Calculated properties

DFT-HSE06 run on BaLaZn2Ge2 (P-3m1), on the lattice of BaLaZn2Si2 finished: computed band gap = 0.00 eV
DFT (LDA) run on NOCl (P2_1/c), at p = 2 GPa finished: computed smallest direct gap = 1.558 eV
DFT-r2SCAN run on MgZn3Se3Te (Amm2), +3% biaxial strain in the (001) plane finished: lattice constant a = 4.261 Å, lattice constant b = 8.532 Å, lattice constant c = 11.27 Å, density = 4.742 g/cm³, mean distance to the nearest neighbour = 2.504 Å, shortest distance from Mg to its first shell of neighbours = 2.586 Å
vdW-DF3-opt2 run on thallium fluoride (TlF) (P4/nmm), at p = 0.5 GPa (remark: without LO-TO splitting) finished: highest zone-center phonon = 207 cm⁻¹
DFT-r2SCAN run on CuGeF6 (P-1), -1.5% biaxial strain in the (001) plane, other dimensions held finished: largest spin moment on one atom = 0.818 μB, energy relative to the unstrained cell = 1.198 meV/atom, mean in-plane stress, positive in tension = -1.162 GPa
HISS run on NbRh3 (Pm-3m), -3% biaxial strain in the (111) plane, other dimensions held finished: density of states within about 0.2 eV of the Fermi level = 0.299 states/eV per atom, mean Fermi velocity = 7.879 10⁵ m/s, energy relative to the unstrained cell = 66.12 meV/atom, mean in-plane stress, positive in tension = -27.25 GPa
DFT-HSE06 run on CsLi5Bi2 (P3m1) finished: computed smallest direct gap = 0.318 eV
PBE0 run on magnesium zinc oxide (MgZn2O3) (P3m1), at p = 20 GPa finished: computed smallest direct gap = 3.978 eV; vs lab value: MgZn2O3 (alloy, P63mc): band gap = 3.99 eV (film, optical transmission)
DFT-HSE06 run on YVO4 (P4/nbm) finished: computed band gap = 3.74 eV; vs lab value: YVO4 (I41/amd): band gap = 3.7 eV (host lattice of activated phosphor)
DFT-HSE06 run on Hf2Ti2In (Immm) finished: density of states within about 0.4 eV of the Fermi level = 0.609 states/eV per atom, highest zone-centre vibration of the computed cell = 281.6 cm⁻¹
PET-MAD-S 1.6 (machine-learned potential) run on Hg4SSe3 (P-4m2) finished: formation energy = -0.25 eV per atom
PBEsol+DMFT run on intermetallic Hf2RuAl3 (R-3m) finished: largest lasting moment of a d shell in the paramagnet = 0.077 μB, largest instantaneous moment of a d shell = 1.468 μB, mass enhancement of the quasiparticles = 1.031
DFT-r2SCAN run on intermetallic MgCd2Sc6In3 (C2/m) finished: computed band gap = 0.00 eV
DFT-r2SCAN run on intermetallic MgYAuAg (F-43m) finished: bulk modulus = 83 GPa
WC run on zinc-blende AlP, biaxially strained by +1% in the (110) plane finished: computed band gap = 1.39 eV; vs lab value: unstrained AlP (F-43m): band gap = 2.5 eV (0 K)
DFT-PBEsol run on intermetallic Pt8Pd (I4/mmm) finished: volume = 15.0 Å³ per atom
HSE06+D3(BJ) run on As2OSeS (P1), -2.4% biaxial strain in the (010) plane finished: computed smallest direct gap = 1.466 eV, energy relative to the unstrained cell = 3.410 meV/atom, mean in-plane stress, positive in tension = -1.223 GPa
DFT-HSE06 run on intermetallic MnFeNiGa (F-43m), at p = 2.5 GPa (remark: doubtful) finished: volume = 12.8 Å³ per atom
AM05 run on SnHgCuNaS4 (I-4) finished: computed smallest direct gap = 0.233 eV
LAK run on intermetallic Ti4NiPd (Cmmm) finished: density of states within about 0.2 eV of the Fermi level = 0.623 states/eV per atom
DFT-PBEsol run on nickel silicide (Ni2Si) (Pmmn), using the Ni2Ge cell parameters finished: density of states within about 0.2 eV of the Fermi level = 0.427 states/eV per atom, Drude plasma energy (mean over directions) = 4.065 eV, resistivity times mean free path, ρλ (mean over directions) = 13.64 10⁻¹⁶ Ω m²; vs lab value: unstrained Ni2Si (Pnma): plasma energy = 2.4 eV (optical)
DFT-HSE06 run on cadmium mercury zinc sulfide (CdHgZn2S4) (P-42m), shear strain of +3.6% between the [110] and [001] directions finished: computed band gap = 1.96 eV
vdW-DF3-opt1 run on CuNa4KO2Se (P4/mmm) finished: volume = 20.5 Å³ per atom
r2SCAN+D3(BJ) run on K2AuBi (Cmcm) finished: volume = 34.2 Å³ per atom